DFT results

[DFT (PBEsol)] L10 PtPd, (1 0 1) surface plane, 13.5 Å thick film: theoretical band gap = 0.00 eV
[DFT (PBE)] NbTiN₂ in P3m1, (112̄0) surface plane, 8.0 Å thick film: theoretical band gap = 0.00 eV
[r²SCAN+rVV10] MgSnN₂ in R3m, (112̄0) surface plane, 6.8 Å thick film: theoretical band gap = 0.67 eV [measured: bulk MgSnN2 (alloy, Fm-3m): band gap 2.3 eV]
[DFT (r2SCAN)] InAl₂N₃, thin (112̄0)-oriented layer, slab thickness of about 10 Å, indexed in the ordered cell, In atoms nearest the surface replaced with Ga: theoretical band gap = 1.80 eV
[HSE06@PBE] Ga2Al2P3Cl3 in C2: theoretical band gap = 1.89 eV
[DFT (PBE)] Ta₂AsP in Imm2, (1 0 0) surface plane, 5.1 Å thick film: theoretical band gap = 0.00 eV
[DFT (LDA)] InGaNSb in R3m, (11-20) surface, 3.9 Å film: theoretical band gap = 1.48 eV
[DFT (PBE)] Be₃La₂AsP₃ in P6̄m2: theoretical band gap = 0.00 eV
[PBE0@PBE] Mg2Hg2ZnTe5 in Cm: theoretical band gap = 2.15 eV
[hybrid DFT (HSE06)] 2H-WSSe in P63mc, sheet, 2 layers: theoretical band gap = 1.53 eV [measured: WSSe (P3m1): optical gap 1.84 eV (film, 1 layer, photoluminescence band centre)]
[DFT (r2SCAN)] Sn₂GeSiO₈ in P2/m: theoretical band gap = 2.34 eV
[DFT (PBEsol)] Mo, (110) film, about 9 Å thick, with Nb for the outermost Mo: theoretical band gap = 0.00 eV
[HSEsol] GaAlGeO₅ in Pc: theoretical band gap = 4.60 eV
[GLLB-SC] Al₂GaP₂As in P3m1, (112̄0) surface plane, 3.9 Å thick film: theoretical band gap = 3.51 eV
[DFT (r2SCAN)] LaRhGe₃ in I4mm, (1 0 0) surface plane, 6.6 Å thick film: theoretical band gap = 0.00 eV [measured: bulk LaRhGe3 (I4mm): band gap 0 eV (a metal, no gap)]
[HSE06@PBE] CsTlClI in P4mm, (1 1 0) surface plane, 3.4 Å thick film: theoretical band gap = 3.59 eV
[DFT (PBEsol)] CaMgSi, thin (112̄0)-oriented layer, slab thickness of about 9 Å, indexed in the ordered cell, Mg atoms nearest the surface replaced with Ag: theoretical band gap = 0.00 eV
[DFT (PBE)] Co in Cmcm: theoretical band gap = 0.00 eV [measured: Co (P63/mmc): band gap 0 eV (a metal, no gap)]
[DFT (PBEsol)] MoSe2, sheet: theoretical band gap = 1.57 eV
[DFT (PBE)] MoOSe in P2₁3, (0 0 1) surface plane, 5.6 Å thick film (remark: doubtful: the cells may differ in a second way, such as a distortion that only some of them made, so their differences needn't come from the stated change): theoretical band gap = 0.00 eV
[DFT (PBE)] CrFeB₈ in P2/m, (1 1 0) surface plane, 9.9 Å thick film (remark: doubtful): theoretical band gap = 0.00 eV
[GW (G0W0@PBEsol)] α-Li₂O: theoretical band gap = 7.33 eV [measured: band gap 8.0 eV (single crystal)]
[HSE06@PBE] NaO₃Br in P2₁3, (0 0 1) surface plane, 13.3 Å thick film: theoretical band gap = 6.20 eV [measured: bulk NaO3Br (P213): optical gap 4.85 eV (single crystal, fundamental absorption, indirect transitions, optical absorption)]
[DFT (r2SCAN)] NaCl-type NaBr, (1 1 0) surface plane, 6.3 Å thick film: theoretical band gap = 4.19 eV [measured: bulk NaBr (Fm-3m): optical gap 6.7 eV (lowest absorption peak)]
[DFT (LDA)] TiPtSi₂, thin (010)-oriented layer, film thickness ~13 Å, plane indexed on the ordered lattice: theoretical band gap = 0.00 eV
[MS2] Ta₂CAl in R3̄m, (112̄0) surface plane, 9.2 Å thick film: theoretical band gap = 0.00 eV [measured: bulk Ta2CAl (211 MAX phase, P63/mmc): band gap 0 eV (a metal, no gap)]
[r²SCAN+rVV10] Ti₃SnS₈ in P3̄m1, two-dimensional structure, 1-layer slab (remark: doubtful: so small a gap may close between the k-points): theoretical band gap = 0.10 eV
[HSE06@PBE] LuF₃ in P3̄m1: theoretical band gap = 10.03 eV
[HSE06@PBE] Sn₂Pt₂Se₅S₃, two-dimensional structure: theoretical band gap = 1.46 eV
[GLLB-SC] CdZnSSe in P3m1: theoretical band gap = 1.43 eV [measured: Cd0.5Zn0.5S0.5Se0.5 (wurtzite, P63mc): band gap 2.43 eV (film, 300 K, optical transmission)]
[DFT (PBEsol)] In₂Al₂As₂SbP in Pm: theoretical band gap = 0.24 eV
[DFT (LDA)] TaWN₂ in P3m1, (112̄0) surface plane, 6.1 Å thick film (remark: doubtful: the gap is so narrow that the bands may be crossed or inverted): theoretical band gap = 0.04 eV